Compound	Symmetry	Case	Functional	Remark	Result	experimental value
Al5InN6	P3m1, trigonal	Ge substituting for In, 1 in 4	PBEsol	-	lattice parameter a 3.149 Å; cell parameter along the c axis 15.53 Å; ⟨d_NN⟩ (dopant site, 4-fold coordination) 1.877 Å; atomic volume change ΔΩ/Ω_0 -1.256 %	-
Al2InAs2Sb(100) surface	Imm2, orthorhombic	4.2 Å film	LDA	-	electron affinity (EA) 3.86 eV	-
hafnium oxide(001) surface	Pbca, orthorhombic	10.1 Å film	PBEsol	-	ionisation energy 7.23 eV	-
sphalerite (zinc sulfide)	-	(110) slab, 11.6 Å film	HSE06@PBE	-	ionisation energy 6.90 eV	ionisation energy 7.5 eV ((110) face, photoemission)
ordered Cs0.5Li0.5Br(100) surface	P4/nmm, tetragonal	15.7 Å film	SCAN	doubtful: it includes the strain energy of another functional's geometry	surface formation energy 0.19 J m⁻²	-
manganese	Fm-3m, cubic	-	PBEsol	doubtful	electronic DOS in a window of about ±0.4 eV centered on the Fermi energy 1.434 states/eV per atom; Hill shear modulus 139.3 GPa; VRH Young's modulus 363.9 GPa; stiffness matrix element C11 431.9 GPa; stiffness matrix element C12 252.0 GPa; stiffness matrix element C44 186.9 GPa	Mn (I-43m): Young's modulus 201 GPa (293 K); Mn (α, cubic, I-43m): shear modulus 78 GPa
alpha-NaFeO2-type potassium bismuth sulfide(11-20) surface	-	6.2 Å film	PBE	-	electron affinity (EA) 3.36 eV	-
γ-GaSe	R3m	sheet, 4 layers	rev-vdW-DF2	doubtful	ionisation energy 5.36 eV	GaSe (phase not stated): ionisation energy 5.4 eV
MoSi2C3	P3m1, trigonal	-	r2SCAN	-	lattice parameter a 3.102 Å; cell parameter along the c axis 16.02 Å	-
low quartz (silica)	-	(0001) slab, 5.5 Å film	HSEsol	-	computed VBM–CBM gap 5.11 eV	bulk SiO2 (quartz, P3121): band gap 9.0 eV (approximate)
Al2Ti(010) surface	Cmmm, orthorhombic	17.9 Å film	PBE	doubtful: it includes the strain energy of another functional's geometry	surface formation energy 1.53 J m⁻²	-
ordered NaCl0.6I0.4(100) surface	C2/m, monoclinic	18.4 Å film	PW91	-	electron affinity (EA) 2.85 eV	-
ordered Sr0.5Ca0.5F2(11-20) surface	R-3m, rhombohedral	4.0 Å film	HSE06@PBE	-	ionisation energy 8.93 eV	-
InSc2GdO6	P-3m1, trigonal	-	B3LYP	-	computed VBM–CBM gap 3.77 eV	-
ordered NbAs0.5P0.5(010) surface	Imm2, orthorhombic	5.1 Å film	r2SCAN	-	E_vac − E_F 4.50 eV	-
NbSiC2	P6_3mc, hexagonal	Sc substituting for Nb, 1 in 8	PBE	-	electronic DOS in a window of about ±0.4 eV centered on the Fermi energy 0.365 states/eV per atom	-
Al5CuW2	P4/mmm, tetragonal	-	r2SCAN+rVV10	-	electronic DOS in a window of about ±0.4 eV centered on the Fermi energy 0.114 states/eV per atom	-
CaMoO4	I41/a	(001) surface, 8.3 Å film	PET-OMAD-S (machine-learned potential)	-	surface formation energy 0.46 J m⁻²	-
BiSb3Se2Te4	Cm, monoclinic	nanosheet, 2 layers	r2SCAN+D3(BJ)	-	computed minimum direct band gap 0.662 eV	-
Bi2Sb2Se2STe3	-	nanosheet	RPBE+D3	-	computed VBM–CBM gap 0.73 eV	-
aluminum antimonide	F-43m, cubic	-	PBEsol	-	density ρ 4.208 g cm⁻³; average nearest-neighbor distance 2.671 Å; mean nearest-neighbour (NN) distance of aluminum for a coordination number of 4 2.671 Å	density 4.218 g/cm³ (sphalerite)
AlSc2N3(110) surface	I4/mmm, tetragonal	4.4 Å film	PBE	-	average nearest-neighbor distance 2.053 Å; z_max − z_min of the slab's atomic positions 2.201 Å; shortest interatomic distance d_min 1.957 Å	-
corundum-type gallium oxide(0001) surface	-	9.0 Å film	PBEsol	-	average nearest-neighbor distance 1.880 Å; z_max − z_min of the slab's atomic positions 6.843 Å; shortest interatomic distance d_min 1.782 Å	-
antimony telluride	R-3m, rhombohedral	nanosheet, 1 layer	r2SCAN+rVV10	-	ionisation energy 5.05 eV	-
Rb2CaSnCl5Br	Amm2	-	SCAN	doubtful	electron effective mass m* 0.49 m_e	-
ordered In0.5Ga0.5Te	-	Zn substituting for Ga in a sheet, 1 in 9	PBE	-	substitution energy 0.54 eV	-
Ni2InSb	Pmn21	(100) surface, 3.8 Å film	LDA	-	E_vac − E_F 4.43 eV	-
rutile-type chromium dioxide	-	Sc substituting for Cr, 1 in 8	HSE06	-	total magnetic moment per cell 13 Bohr magnetons; maximum site-projected spin moment 2.376 Bohr magnetons	-
SnTiSr2O6(100) surface	I4/m, tetragonal	11.3 Å film	PET-MAD-S 1.6 (machine-learned potential)	-	surface formation energy 1.28 J m⁻²	-
ordered In0.8Ga0.2As(100) surface	Imm2, orthorhombic	6.5 Å film	PBE	-	ionisation energy 4.93 eV	-
FeSi-type cobalt monosilicide(001) surface	-	11.1 Å film	PBEsol	-	E_vac − E_F 4.49 eV	CoSi (P213): work function 4.87 eV (polycrystal)
WZrSe2Te2	P3m1, trigonal	Sb substituting for Zr, 1 in 4	PBE	-	electronic DOS in a window of about ±0.4 eV centered on the Fermi energy 0.374 states/eV per atom	-